{"compound": "NiWO4", "space_group": "P2/c", "system": "Se on the O site (Se_O) (next to 1 Ni and 2 W), substituted fraction x = 1/16", "method": "GGA-PBEsol", "remark": "not the ground state; doubtful: the moment doesn't fit the electron count, so bands are partly filled on this k-mesh", "net spin moment of the cell [μB]": 7.881, "largest spin moment on one atom [μB]": 1.530}
{"compound": "HgP2 (100) surface", "space_group": "Pna21", "system": "film thickness 19.6 Å", "method": "r²SCAN", "electron affinity [eV]": 3.49}
{"compound": "ordered Cd0.25Hg0.5Zn0.25Te", "space_group": "P1", "method": "M06-SX", "theoretical widest gap near the Fermi level [eV]": 0.982, "theoretical gap between filled and empty levels [eV]": 0.982}
{"compound": "KBiSSe (11-20) surface", "space_group": "R3m", "system": "film thickness 4.2 Å", "method": "r²SCAN", "ionization potential [eV]": 4.65}
{"compound": "YAgS2", "space_group": "P212121", "system": "Zr on the Y site (Zr_Y), dopant: Zr, 12.5%", "method": "r²SCAN", "lattice constant a [Å]": 4.028, "lattice constant b [Å]": 6.621, "lattice constant c [Å]": 13.12, "mean distance from the doped site to its 6 nearest neighbours [Å]": 2.638, "change in volume per atom [%]": -1.577}
{"compound": "Cs2TaBr6 (110) surface", "space_group": "Fm-3m", "system": "film thickness 3.8 Å", "method": "rev-vdW-DF2", "remark": "doubtful: it includes the strain energy of another functional's geometry", "surface energy [J/m2]": 0.21}
{"compound": "ordered Ba0.5Ca0.5Au", "space_group": "P4/mmm", "system": "Zr on the Ca site (Zr_Ca), substituted fraction x = 1/8", "method": "HSE", "remark": "doubtful: it includes the strain energy of another functional's geometry", "substitution energy [eV]": 0.89}
{"compound": "ordered In0.5Al0.5Se (001) surface", "space_group": "C2/c", "system": "film thickness 9.8 Å", "method": "MACE-MPA-0 (machine-learned potential)", "surface energy [J/m2]": 0.37}
{"compound": "Pt2Pd8Bi", "space_group": "C2/m", "system": "(100) surface, 13.8 Å film", "method": "r²SCAN", "density of states within about 0.2 eV of the Fermi level [states/eV per atom]": 1.135}
{"compound": "Cd2HgSe3", "space_group": "Imm2", "system": "Li on the Hg site (Li_Hg), substituted fraction x = 1/5", "method": "PET-MAD-S 1.6 (machine-learned potential)", "substitution energy [eV]": -1.38}
{"compound": "Ag2GeS2Te", "space_group": "Cmc21", "method": "r²SCAN", "volume [Å³/atom]": 25.2}
{"compound": "Ba2SrCl6", "space_group": "Immm", "method": "MS-PBEl", "theoretical smallest direct gap [eV]": 6.156}
{"compound": "D022 VAl3", "space_group": "I4/mmm", "system": "Sc on the Al site (Sc_Al) (site 1 of 2), substituted fraction x = 1/27", "method": "HSEsol", "remark": "doubtful: the average over energy may be far from the value at the Fermi level itself, and can even change the other way", "density of states within about 0.4 eV of the Fermi level [states/eV per atom]": 0.188}
{"compound": "La3Ag2Zn (101) surface", "space_group": "P4/mmm", "system": "film thickness 10.6 Å", "method": "r²SCAN", "mean distance to the nearest neighbour [Å]": 3.063, "distance between the film's outermost nuclei [Å]": 9.104, "shortest distance between two atoms [Å]": 2.957}
{"compound": "SnGe6", "space_group": "Imm2", "system": "As on the Ge site (As_Ge) (site 2 of 7), substituted fraction x = 1/24", "method": "HSE03", "density of states within about 0.4 eV of the Fermi level [states/eV per atom]": 0.144}
{"compound": "PdAg3 (0001) surface", "space_group": "P63/mmc", "system": "film thickness 11.6 Å", "method": "r²SCAN+D3(BJ)", "surface energy [J/m2]": 1.42}
{"compound": "Ag2Cu3 (10-11) surface", "space_group": "R-3m", "system": "film thickness 7.0 Å", "method": "HSE", "work function [eV]": 4.13}
{"compound": "Y3PO3", "space_group": "P-1", "system": "F on the O site (F_O) (site 3 of 3), substituted fraction x = 1/12", "method": "r²SCAN", "net spin moment of the cell [μB]": 1, "largest spin moment on one atom [μB]": 0.120}
{"compound": "FeAl6Si2", "space_group": "P-62m", "system": "Ga on the Si site (Ga_Si), substituted fraction x = 1/6", "method": "HSE", "density of states within about 0.4 eV of the Fermi level [states/eV per atom]": 0.267}
{"compound": "Ga3Al3PAs5", "space_group": "Pmm2", "system": "neutral antisite P on the Al sublattice (P_Al) (site 1 of 2), 24-site supercell, all Δμ = 0 relative to the elemental phases", "method": "LDA", "formation energy [eV]": 2.62}
{"compound": "K2MnF6", "space_group": "Fm-3m", "system": "Cs substituting for K, 1 in 8", "method": "r²SCAN", "net spin moment of the cell [μB]": 12, "largest spin moment on one atom [μB]": 2.569}
{"compound": "HfTiNi2GaBi", "space_group": "Fdd2", "method": "LDA", "remark": "doubtful: it includes the strain energy of another functional's geometry", "energy of mixing from Hf2Ni2GaBi and Ti2Ni2GaBi in the I-42d structure [meV/atom]": 9.719}
{"compound": "La4HfAs5", "space_group": "I4", "method": "GGA-PBEsol", "formation energy [eV/atom]": -1.39}
{"compound": "UB12", "space_group": "Fm-3m", "method": "r²SCAN+rVV10", "volume [Å³/atom]": 7.9, "experiment": "volume = 8.01 Å³/atom (diffraction)"}
{"compound": "Bi2Sb4Se3Te6", "space_group": "Cm", "system": "ultrathin sheet, 2-layer", "method": "rVV10", "cleavage energy [J/m2]": 0.42}
{"compound": "YPdGa2", "space_group": "Cmcm", "system": "Ge substituting for Ga, 1 in 16", "method": "HSE03", "density of states within about 0.4 eV of the Fermi level [states/eV per atom]": 0.327}
{"compound": "TiMo3S7Se", "space_group": "Pm", "system": "neutral S vacancy (V_S) (site 4 of 7), 24 atoms per supercell", "method": "rVV10", "density of states within about 0.4 eV of the Fermi level [states/eV per atom]": 0.217}
{"compound": "Mg14NbCu", "space_group": "P-6m2", "system": "neutral Mg vacancy (V_Mg) (next to 10 Mg and 2 Nb), 48 atoms per supercell", "method": "r²SCAN", "mean outward shift of the defect site's first shell of neighbours [Å]": -0.047, "largest shift of a host atom [Å]": 0.175}
{"compound": "Mg4IrPtSi2 (11-20) surface", "space_group": "P-6m2", "system": "film thickness 6.3 Å", "method": "GGA-PBEsol", "theoretical band gap [eV]": 0.00}
{"compound": "MnPd10 (001) surface", "space_group": "C2/m", "system": "film thickness 17.7 Å", "method": "GAM", "theoretical band gap [eV]": 0.00}
{"compound": "ordered Hg0.25Zn0.75Se0.0625S0.9375", "space_group": "Cm", "method": "HSE", "theoretical widest gap near the Fermi level [eV]": 2.166, "theoretical gap between filled and empty levels [eV]": 2.166}
{"compound": "TaRhP (001) surface", "space_group": "Pnma", "system": "film thickness 3.6 Å", "method": "HSE", "density of states within about 0.2 eV of the Fermi level [states/eV per atom]": 0.533}